We ran GGA-PBEsol on NbCu$_2$ (space group #227) and found that its DOS within ~0.4 eV of E$_F$ is 1.194 states/eV per atom, its spin polarization ratio near the Fermi energy is -12.25 % and its largest local spin magnetic moment μ$_{spin}$ is 0.481 μB.

We ran r²SCAN on L12 FePt$_3$ (remark: not the ground state) and found that its cell volume per atom is 14.7 Å³/atom. Measurements on FePt3 (Pm-3m) find a volume of 14.42 Å³/atom (diffraction).

We ran PBEsol+DMFT on Sc$_2$TaNbN$_4$ (space group #160) (superlattice with a 1 + 1 repeat) and found that its maximum long-time d-shell magnetic moment in the paramagnetic phase is 0.000 μB and its maximum equal-time d-shell moment is 1.569 μB.

When Co$_2$InS$_2$ (space group #139) is calculated with vdW-DF2, the calculated band gap is 0.00 eV.

When Fe$_4$Pt$_6$CoNi (space group #123) (superlattice with a 1 + 1 repeat) is calculated with r2SCAN+rVV10 (remark: doubtful: it includes the strain energy of another functional's geometry), the formation energy from the elements is -0.26 eV/atom.

We ran HISS on CoGe (space group Pnma) and found that its DOS within ~0.4 eV of E$_F$ is 0.420 states/eV per atom.

When TiCrAu$_{10}$ (space group #47) (superlattice with a 1 + 1 repeat) is calculated with MS0, the net magnetization is 0.42 Bohr magnetons per atom.

We ran GGA-PBEsol on GeBi2S2Te2 (space group Imm2) and found that its cell volume per atom is 29.0 Å³/atom.

When Sr$_2$BiBr (space group #166) is calculated with HSE, the formation energy from the elements is -1.53 eV/atom.

We ran LDA (VWN) on Y$_2$FeAu (space group #123) (remark: doubtful) and found that its largest local spin magnetic moment μ$_{spin}$ is 0.000 μB.

When delafossite copper indium oxide (space group #166) is calculated with HSE, the calculated band gap is 1.70 eV.

When IrRuO$_4$ (space group #4) (superlattice with a 2 + 2 repeat) is calculated with GGA-PBEsol, the cell volume per atom is 9.5 Å³/atom.

We ran GGA-PBEsol on TaNbV4 (space group F-43m) and found that its cell volume per atom is 14.7 Å³/atom.

When niobium nitride (NbN) (space group #189) is calculated with RPA@r2SCAN, the formation energy from the elements is -1.19 eV/atom. When NbN (hexagonal) is measured, the formation enthalpy is -1.21 eV/atom (298 K).

When ZrTiMn2Co2 (space group P-4m2) (2 + 2 superlattice) is calculated with PET-OMat-S (machine-learned potential), the cell volume per atom is 13.4 Å³/atom.

We ran r²SCAN on HfTiW4N2 (space group P21/m) (2 + 2 superlattice) and found that its cell volume per atom is 13.4 Å³/atom.

We ran PET-OMat-S (machine-learned potential) on Hf2NiCu3AlGa (space group P3m1) (1 + 1 superlattice) and found that its polycrystalline shear modulus in the Voigt-Reuss-Hill approximation is 63.56 GPa, its isotropic Young's modulus in the Voigt–Reuss–Hill (VRH) scheme is 164.7 GPa, its single-crystal elastic constant C11 is 218.6 GPa, its single-crystal elastic constant C12 is 101.3 GPa, its single-crystal elastic constant C13 is 84.63 GPa and its single-crystal elastic constant C33 is 232.1 GPa.

We ran r²SCAN on BaSrRuNbO$_6$ (space group #166) (superlattice with a 2 + 2 repeat) and found that its crystallographic density D$_x$ is 6.592 g/cm3, its ⟨d$_{NN}$⟩ is 2.157 angstrom, its lattice constant a is 5.685 angstrom, its lattice parameter c is 27.80 angstrom, its mean nearest-neighbour (NN) distance of strontium for a coordination number of 12 is 2.817 angstrom and its mean nearest-neighbour (NN) distance of barium for a coordination number of 12 is 2.865 angstrom.

When V$_2$CoNiSi$_2$ (space group #164) (superlattice with a 2 + 2 repeat) is calculated with r²SCAN, the formation energy from the elements is -0.48 eV/atom.

We ran MACE-MPA-0 (machine-learned potential) on InS (space group Fm-3m) and found that its cell volume per atom is 22.6 Å³/atom. Experimentally, InS (Pnnm) has a volume of 23.29 Å³/atom (diffraction).

We ran optPBE-vdW on BaNiPdGa (space group P21/m) (2 + 2 superlattice) and found that its DOS within ~0.4 eV of E$_F$ is 0.568 states/eV per atom.

We ran r²SCAN on antiperovskite Sr$_3$SnO (space group #221) and found that its cell volume per atom is 27.3 Å³/atom.

When Ta4CoNi (space group Cmme) (1 + 1 superlattice) is calculated with LAK, the formation energy from the elements is -0.15 eV/atom.

When La$_2$Co$_2$Si$_3$Ge$_3$ (space group #25) (superlattice with a 1 + 1 repeat) is calculated with r²SCAN, the calculated band gap is 0.00 eV.